DFT results

In$_7$AlP$_4$As$_4$ in #6 | DD-r2SCANH | theoretical maximum bandgap in the neighbourhood of the Fermi energy 1.142 eV | theoretical HOMO-LUMO energy gap ΔE$_{HL}$ 1.142 eV
SnPtS$_3$Se in #8 | rVV10 | theoretical maximum bandgap in the neighbourhood of the Fermi energy 0.379 eV | theoretical HOMO-LUMO energy gap ΔE$_{HL}$ 0.379 eV
InAl$_3$N$_4$ in #38, point defect $\mathrm{V_{Al}}^{×}$ (site 1 of 2), supercell size: 32 atoms | DD-r2SCANH (remark: doubtful: the moment doesn't fit the electron count, so bands are partly filled on this k-mesh) | theoretical maximum bandgap in the neighbourhood of the Fermi energy 1.073 eV | theoretical HOMO-LUMO energy gap ΔE$_{HL}$ 0.000 eV | total spin moment m$_s$ of the cell 2 Bohr magnetons | maximum local spin moment 0.659 Bohr magnetons
corundum (aluminium oxide) | DD-RSH-CAM | theoretical maximum bandgap in the neighbourhood of the Fermi energy 10.10 eV | theoretical HOMO-LUMO energy gap ΔE$_{HL}$ 10.10 eV [measured: band gap 8.86 eV (sapphire, perpendicular orientation)]
thortveitite-type scandium digermanate, point defect $\mathrm{Ce_{Sc}}$, 1 out of 6 | DFT-PBEsol | theoretical maximum bandgap in the neighbourhood of the Fermi energy 4.049 eV | theoretical HOMO-LUMO energy gap ΔE$_{HL}$ 0.000 eV
Ga7AlTeSe7 in P3m1 | r2SCAN+D3(BJ) | theoretical maximum bandgap in the neighbourhood of the Fermi energy 1.112 eV | theoretical HOMO-LUMO energy gap ΔE$_{HL}$ 1.112 eV
lutetium disilicate in #12 | DD-r2SCANH | theoretical maximum bandgap in the neighbourhood of the Fermi energy 8.241 eV | theoretical HOMO-LUMO energy gap ΔE$_{HL}$ 8.241 eV [measured: optical gap 7.15 eV (10 K, exciton peak in synchrotron VUV luminescence excitation)]
AgVF$_6$ in #148, point defect $\mathrm{Hg_{Ag}}$, 1 out of 4 | MGGAC | theoretical maximum bandgap in the neighbourhood of the Fermi energy 0.434 eV | theoretical HOMO-LUMO energy gap ΔE$_{HL}$ 0.000 eV